Within r²SCAN+U, HfV4O6 (hafnium vanadium oxide) (C2/m) is found to have a volume of 11.1 Å³/atom.

LiSc4AlSe8 (F-43m) was studied in DFT-r2SCAN, where its density equals 4.20 g/cm³, its energy above competing phases equals 25 meV/atom and its cohesive energy equals 4.71 eV/atom.

K2Mo2O7 (potassium dimolybdate) (C2/c) (start: r²SCAN) was studied in GW (G0W0 from r²SCAN), where its calculated band gap equals 7.23 eV.

Cs2MoCl6 (Fm-3m) was studied in r²SCAN+U+rVV10, where its volume equals 29.4 Å³/atom. When it is measured, the volume is 29.58 Å³/atom (293 K, diffraction).